DFT results

Q: What does vdW-DF-C09 give for NiAg2Cu4 (I4mm)?
A: The atomic volume is 12.7 A^3/atom.

Task: estimate the WC result for rhombohedral Sb (R-3m, no. 166) (-2.25% uniaxial strain along [1-100]).
Answer: atomic volume 30.4 A^3/atom
Measurements on unstrained Sb (R-3m) find a volume of 29.96 Å³/atom (4 K, diffraction).

Q: What does DFT (PBEsol) give for Ba₃ZrTi₂O₉ (Cmm2, no. 35) (at 10 GPa)?
A: The atomic volume is 12.7 A^3/atom.

Q: What does DFT (PBEsol) give for Zr2Ti2CoPt (C2/m)?
A: The atomic volume is 16.5 A^3/atom.

Task: estimate the PET-OMat-S (machine-learned potential) result for Mn₂NiAgAl₄ (Pmmm, no. 47).
Answer: atomic volume 13.7 A^3/atom

Q: What does EDIP (force field) give for BC8 Si (at 1.5 GPa)?
A: The atomic volume is 18.5 A^3/atom.
Measurements on Si (Ia-3) at ambient pressure find a volume of 18.26 Å³/atom (diffraction).

Q: What does rigid-ion Morse (force field) give for Mg3MnO4 (Pm-3m) (+1% biaxial strain in the (001) plane)?
A: The atomic volume is 10.0 A^3/atom.

Q: What does DFT (PBEsol) give for α-Sr2VO4 (I4/mmm) (-0.75% biaxial strain in the (110) plane)?
A: The atomic volume is 12.7 A^3/atom.
In experiments on unstrained Sr2VO4 (I4/mmm), the volume is 13.22 Å³/atom (diffraction).

Task: estimate the DFT (PBEsol) result for alpha-Sn₂P₂O₇ (P2₁/c, no. 14) (+1.5% biaxial strain in the (001) plane).
Answer: atomic volume 15.5 A^3/atom
In experiments on unstrained Sn2P2O7 (P-1), the volume is 15.01 Å³/atom (93 K, diffraction).

Q: What does PET-MAD-S 1.6 (machine-learned potential) give for TiS₂ (P4₂/nmc, no. 137) (at 4 GPa)?
A: The atomic volume is 17.9 A^3/atom.
Experimentally, TiS2 (C2/m) at ambient pressure has a volume of 39.12 Å³/atom (diffraction).

Task: estimate the DFT (LDA) result for Al₂CS (R3m, no. 160) (+1% uniaxial strain along [11-20]).
Answer: atomic volume 15.1 A^3/atom

Q: What does DFT (PBE) give for wurtzite CdTe (P63mc)?
A: The atomic volume is 36.5 A^3/atom.
Measurements on CdTe (F-43m) find a volume of 34.01 Å³/atom (diffraction).

Task: estimate the DFT (PBEsol) result for Mo₃CB₂ (Amm2, no. 38).
Answer: atomic volume 10.8 A^3/atom

Task: estimate the WC result for δ-WN (+1% biaxial strain in the (0001) plane).
Answer: atomic volume 10.3 A^3/atom
As measured, unstrained WN (P-6m2) has a volume of 10.23 Å³/atom (diffraction).

Task: estimate the SevenNet-l3i5 (machine-learned potential) result for AgBi2 (P6/mmm).
Answer: atomic volume 29.1 A^3/atom

Q: What does DFT (PBE) give for Sr₂TiNbO₆ (P4/mmm, no. 123)?
A: The atomic volume is 12.8 A^3/atom.